RPBE predicts that CoIn2Ni [P4/mmm] has a formation energy from the elements of 0.0 eV per atom.
PET-OMat-S+D3(BJ) (machine-learned potential) gives SSeW [P-6m2] (at 1 GPa) an atomic volume of 18 Å³/atom.
SevenNet-0 (machine-learned potential) gives LaO8ScTa2 [Cm] a lowest zone-centre optic mode frequency (negative when imaginary) of 63.83 cm-1.
PET-OMAD-S (machine-learned potential) predicts that C54 Si2Ti (-1.2% biaxial strain in the (001) plane) has a strain-induced change in total energy of 3.826 meV per atom and a mean biaxial stress (tension positive) of -3.779 GPa.
PET-OMAD-S (machine-learned potential) predicts that simple cubic Sn has an atomic volume of 28 Å³/atom. Experimentally, Sn (I41/amd) has a volume of 27.05 Å³/atom (diffraction).
r²SCAN+D3(BJ) predicts that MoReS2Se2 [P-6m2] has a N(E) within ~0.2 eV of E_F of 0.469 states/eV per atom.
LDA predicts that AlO3Sc [R32] has a single-crystal elastic constant C33 of 333.5 GPa, a single-crystal elastic constant C44 of 111.1 GPa, a Poisson's ratio (Hill) of 0.288, a polycrystalline longitudinal elastic wave velocity v_l of 9.604 km/s, a transverse wave speed c_T in a polycrystalline solid of 5.242 km/s and a Debye characteristic temperature from elastic data of 812.9 K. Experiment gives AlO3Sc (perovskite, Pnma) a longitudinal speed of sound of 10.08 km/s (isotropic aggregate value) and a transverse speed of sound of 5.72 km/s (isotropic aggregate value).
GGA-PBE gives WC-type NW (+2.4% uniaxial strain along [1-100]) (remark: doubtful) a strain-induced change in total energy of 9.384 meV per atom.
PET-OMAD-S (machine-learned potential) gives ordered Cd0.2Mg0.8S [R3m] a formation energy from the elements of -1.3 eV per atom.
PET-OMat-S (machine-learned potential) gives ScGaAl2N4 [P-42m] a bulk elastic modulus of 166 GPa.
r²SCAN+D3(BJ) predicts that C2MnO6 [P21/c] (+2.4% biaxial strain in the (001) plane) has an atomic volume of 14 Å³/atom. As measured, unstrained C2MnO6 (C2/c) has a volume of 14.68 Å³/atom (diffraction).
PET-OMat-S (machine-learned potential) gives AgCu3Ni2Sn2 [R3m] a bulk elastic modulus of 120 GPa.
GGA-PBE gives an ultrathin sheet of GeS2Se2Sn a lowest zone-centre optic mode frequency (negative when imaginary) of 75.71 cm-1.
r²SCAN gives a sheet of BiAsSeTe2 (remark: doubtful) an EA of 4.5 eV.
GGA-PBE gives Pb8Cd2S5Te5 [Cm] (-1% uniaxial strain along [100]) a calculated band gap of 0.8 eV.
GGA-PBEsol predicts that AlGaInP3 [P3m1] (+1% biaxial strain in the (0001) plane) has a calculated band gap of 1.0 eV.
MACE-MPA-0 (machine-learned potential) predicts that Cu3Au-type InLa3 has a lowest zone-centre optic mode frequency (negative when imaginary) of 40.30 cm-1.
PET-OMat-S (machine-learned potential) predicts that Mg4P2Se [P4/mmm] has a formation energy from the elements of -0.5 eV per atom.
rSCAN predicts that GaN3Sc2 [P-3m1] has an atomic volume of 11 Å³/atom.
GGA-PBE predicts that Ga2Al2AsSb3 [R3m] (-0.5% biaxial strain in the (0001) plane) has a calculated band gap of 0.0 eV.
PBEsol+D3(BJ) gives Br2Te [P42/mnm] (at 1 GPa) an orientationally averaged effective hole mass (harmonic average) of 0.542 m_e.
mBJ gives PbHgSSe [P3m1] an orientationally averaged effective hole mass (harmonic average) of 0.873 m_e.
GGA-PBEsol predicts that AuMn2Zn [P4/mmm] (+3.38% shear strain between [001] and [110]) has a net spin moment of 0.0 μ_B/atom.
PBE+D3(BJ) predicts that GaSeTeTl [P-6m2] (-1.5% uniaxial strain along [1-100]) has a strain-induced change in total energy of 0.847 meV per atom and a uniaxial stress (+ tensile, − compressive) of -0.469 GPa.